Simulation summary

HfZrN2 (P4/mmm) | MACE-MPA-0 (machine-learned potential) (remark: without LO-TO splitting) | top zone-centre optical mode 455 cm^-1
Si₂CGe (R3m), neutral antisite Ge on the Si sublattice (GeSi) (4-fold site), 28 atoms per supercell, pure elements as reference | PET-MAD-S 1.6 (machine-learned potential) | formation energy E_f 0.56 eV
rutile GeO₂ | HSE06@PBE | computed bandgap energy 2.98 eV; vs experimental value: band gap = 4.68 eV (rutile, 10 K, optical absorption)
famatinite-type Cu₃AsSe₄ | PBEsol | electronic density of states near the Fermi level (within about 0.4 eV) 0.391 states/eV per atom
Ruddlesden-Popper Sr₂TiO₄(001) surface (I4/mmm), slab thickness = 18.8 Å | PET-MAD-S 1.6+D3(BJ) (machine-learned potential) | specific surface energy 0.94 J m⁻²
ordered TaAs₀.₇₅P₀.₂₅ (C2) | PBE | avg. distance from Ta to its 6 NNs 2.609 Å
GeSb₂Se₄(101̄1) surface (R3̄m), slab thickness = 10.6 Å | r²SCAN | electron work function 5.04 eV
TiN (I4/mmm), C substituting for N (CN), biaxial ε∥ = -0.75% on (001), 6.25% C | PBEsol | unit cell dimension a 2.951 Å | c 4.227 Å | average nearest-neighbor distance at the 6-coordinate dopant site 2.081 Å | atomic volume change ΔΩ/Ω0 0.181 %